Calculated properties

boron nitride [#42] | rev-vdW-DF2 (remark: without LO-TO splitting) | highest Γ-point phonon frequency 1347 cm⁻¹; vs experiment: BN (hexagonal, AA' stacking, P63/mmc): highest zone-centre phonon 1366 cm⁻¹ (Raman spectroscopy)
WSiC2(11-20) surface [#186], 6.2 Å thick film | GGA-PBEsol | electron work function 4.84 eV
tetragonal SrSnO3 [I4/mcm] | r2SCAN meta-GGA (remark: doubtful) | hole conductivity effective mass (directional harmonic mean) 1.797 mₑ
CsRbSnI4Br2 [#119] | GGA-PBEsol | formation enthalpy -1.21 eV/atom
In3GaTe4 [I422] | r2SCAN meta-GGA (remark: doubtful: it includes the strain energy of another functional's geometry) | formation enthalpy -0.32 eV/atom
MnFe3 [#221] | r2SCAN meta-GGA (remark: doubtful) | density of states N(E) averaged over approximately EF ± 0.4 eV 1.532 states/eV per atom | Hill-averaged shear modulus GH 160.6 GPa | isotropic Young's modulus in the Voigt–Reuss–Hill (VRH) scheme 411.8 GPa | isotropic Poisson ratio (VRH) 0.282 | longitudinal wave velocity of the polycrystalline aggregate 7.578 km/s | S-wave velocity of the polycrystalline material 4.176 km/s
AgInTeSe [#25] | GGA-PBE | bulk modulus B 41 GPa
Co2CuAl, thin (001)-oriented layer, ca. 8 Å thick, in the ordered crystal's own setting, outermost Al sites occupied by Ti | r2SCAN meta-GGA (remark: doubtful) | magnetization M 0.58 Bohr magnetons per atom